Computed values

According to r2SCAN+rVV10, the (100) facet of beta-tellurium dioxide in Pbca (top layer Te, then O, from the bulk band edges) has an ionization potential of 5.25 eV.
At the r2SCAN+rVV10 level, the (010) facet of PtOF2 in Pca2_1 (top layer F, then F and Pt, from the bulk band edges) shows an ionization potential of 9.29 eV.
As measured, CuSCN (3-layer polytype, R3m) has an ionisation energy of 5.72 eV (film, nanostructure, synchrotron photoemission). At the HSE06 level, the (10-10) facet of 3R beta-copper(I) thiocyanate (top layer CuSCN, then CuSCN, from the bulk band edges) shows an ionization potential of 5.63 eV.
According to HSE06, the (021) facet of K3Zr(SO4)F5·H2O in P2_1/c (top layer K, then H, from the bulk band edges) has an ionization potential of 7.81 eV.
According to r2SCAN+rVV10, the (001) facet of ordered BaSe0.8S0.2 in Immm (top layer a half layer of BaSe, then BaSe, BaSe and BaS, from the bulk band edges) has an ionization potential of 4.66 eV.
At the r2SCAN+rVV10 level, the (201) facet of SbAsTe3 in C2/m (top layer Te, then Te and As, from the bulk band edges) shows an ionization potential of 4.78 eV.
According to r2SCAN, the (001) surface of CuSeO4 in P21/m (ending in O (out of SeO) over Se (out of SeO) and 2 O, from the bulk band edges) has an ionization potential of 8.94 eV.
According to HSE06, the (0001) surface of In2VTe4 in P-3m1 (ending in Te over In, from the bulk band edges) has an ionization potential of 5.01 eV.